First-principles data

Crystal; Symmetry; System; Theory; Remark; Result; experimental value
Ga4P3As; R3m; -; PBEsol; -; "C33 167.4 GPa; C44 44.86 GPa; Poisson's ratio (Voigt–Reuss–Hill average) 0.241; empirical-model Hv 7.663 GPa; polycrystalline longitudinal sound velocity 5.759 km s⁻¹; S-wave velocity of the polycrystalline material 3.366 km s⁻¹"; -
marcasite-type FeSe2; -; under uniaxial strain of +2% in the [001] direction; GW (G0W0@PBE); -; computed lowest direct bandgap 0.772 eV; -
cubic antiperovskite Na3OCl; -; ε_biax = +1.5% in the (001) plane; PBEsol; -; frequency of the lowest Γ-point optical mode (negative values denote imaginary frequencies) 61.67 cm^-1; -
Ag; -; at p = 3 GPa; PET-OMAD-S (machine-learned potential); -; "polycrystalline longitudinal sound velocity 4.191 km s⁻¹; S-wave velocity of the polycrystalline material 2.022 km s⁻¹; Debye temperature from elastic constants 267.4 K"; Ag (Fm-3m) at ambient pressure: longitudinal speed of sound = 3.65 km/s (polycrystal, 295 K), transverse speed of sound = 1660 m/s, Debye temperature = 220 K (approximate value)
K; Im-3m; -1% uniaxial strain along [110]; r2SCAN; -; "electron-phonon coupling parameter 0.105; 300 K electron mean free path 63.96 nm"; unstrained K (Im-3m): electron–phonon coupling constant = 0.13 (recommended thermodynamic lambda)
CaC2-I; I4/mmm; -; r2SCAN; -; computed energy band gap 1.7 eV; -
PtCu2; I4/mmm; -; r2SCAN; -; average volume per atom 13 Å3/atom; -
rock-salt TaC; Fm-3m; ε_biax = +1.6% in the (001) plane; PBEsol; -; "(ρλ)_ab 7.058 10⁻¹⁶ Ω m²; bulk resistivity × MFP, c direction 6.983 10⁻¹⁶ Ω m²; strain energy 14.04 meV atom⁻¹; mean biaxial stress (tension positive) 12.45 GPa"; -
greenockite (CdS); -; -; PBEsol; -; m_e* 0.12 mₑ; electron mass = 0.21 m_e (wurtzite, 300 K)
GaP; -; ε_biax = -0.5% in the (001) plane; HSE06@PBE; -; computed lowest direct bandgap 2.827 eV; unstrained GaP (F-43m): smallest direct gap = 2.9 eV (300 K)
Ti2NbCN2; I4mm; -; PBE+rVV10L; -; density of states N(E) averaged over approximately E_F ± 0.2 eV 0.327 states/eV per atom; -
InAl2SbAs2; I-4m2; -; PBE; -; average volume per atom 28 Å3/atom; -
AgSn2; Fm-3m; with the lattice vectors of PtSn2; PBEsol; -; "intraband plasma frequency ω_p (isotropic average) 8.577 eV; direction-averaged resistivity scaling figure of merit (ρ_0λ) 8.438 10⁻¹⁶ Ω m²"; -
Ga3AlP4; P-43m; -; PBEsol; -; m_e* 0.32 mₑ; -
AlScIn2N4; R-3m; -; LDA; -; reciprocal of the direction-averaged inverse hole effective mass 0.581 mₑ; -
B4PN3; Cm; -; PET-OMAD-S (machine-learned potential); -; formation energy from the elements -0.7 eV per atom; -
KNa2CuO2; I4mm; at p = 12 GPa; PBEsol; doubtful; m_e* 0.90 mₑ; -
LuRu2Si2; I4/mmm; -; PET-OMAD-S (machine-learned potential); -; "Voigt–Reuss–Hill shear modulus 65.17 GPa; aggregate Young's modulus Y (VRH) 172.0 GPa; C11 253.6 GPa; C12 115.2 GPa; C13 114.4 GPa; C33 236.5 GPa"; -
Mg4NiAg3Sb4; P-43m; -; PBEsol; doubtful; energy of mixing ΔE_mix (reference states: MgNiSb and MgAgSb, both in space group F-43m) -3.534 meV atom⁻¹; -
TaGa3; Pm-3m; -; PET-OMAD-S (machine-learned potential); -; average volume per atom 16 Å3/atom; TaGa3 (I4/mmm): volume = 16.05 Å³/atom (diffraction)
fluorite CdF2; Fm-3m; +0.8% biaxial strain in the (001) plane; PBEsol; -; "density ρ 6.308 g/cm^3; avg. NN distance r_NN 2.343 Å; shortest Cd–neighbor distance in the first coordination shell 2.343 Å; longest Cd–X distance (X = first-shell neighbor) 2.343 Å; strain perpendicular to the (001) plane -0.620 %"; unstrained CdF2 (Fm-3m): density = 6.33 g/cm³ (298 K)
TiMoN2; Imm2; -; r2SCAN+rVV10; -; formation energy from the elements -1.3 eV per atom; -
CaPbF6; Fm-3m; -; LDA; -; computed lowest direct bandgap 3.767 eV; -
ZnSe; -; -; PBE; -; computed lowest direct bandgap 1.371 eV; band gap = 2.7 eV (p-type)
Cu; -; -; PBEsol; -; "S-wave velocity of the polycrystalline material 2.521 km s⁻¹; Debye temperature from elastic constants 375.2 K"; transverse speed of sound = 2.26 km/s (293 K, isotropic solid), Debye temperature = 344 K (fcc)
macedonite (PbTiO3); -; -; PBEsol; -; "reciprocal of the direction-averaged inverse hole effective mass 0.478 mₑ; Voigt–Reuss–Hill shear modulus 41.92 GPa; aggregate Young's modulus Y (VRH) 105.5 GPa; C11 240.8 GPa; C12 103.3 GPa"; Young's modulus = 81 GPa (298 K), C11 = 235 GPa (perovskite, 300 K, Brillouin scattering), C12 = 90 GPa (tetragonal)
Li7Mg; P-6m2; -; PBEsol; -; average volume per atom 20 Å3/atom; -
Ti3W3Al2; R32; -; rev-vdW-DF2; doubtful: it includes the strain energy of another functional's geometry; formation energy from the elements -0.1 eV per atom; -
tetragonal YC2; -; under uniaxial strain of -1% in the [001] direction; PBEsol; -; bulk resistivity at room temperature 13 μΩ cm; unstrained YC2 (tetragonal, I4/mmm): resistivity = 89 μΩ cm
AlH3; R-3c; -; LDA; -; formation energy from the elements -0.2 eV per atom; formation enthalpy = -11.42 kJ/mol (α, 298 K)
Sr2NH; R-3m; -; HSE06@PBE; -; computed lowest direct bandgap 2.945 eV; -
cubic TiH2; -; -; r2SCAN; -; "density of states N(E) averaged over approximately E_F ± 0.2 eV 0.553 states/eV per atom; average Fermi velocity 1.975 10⁵ m/s; intraband plasma frequency ω_p (isotropic average) 2.954 eV; direction-averaged resistivity scaling figure of merit (ρ_0λ) 10.86 10⁻¹⁶ Ω m²"; -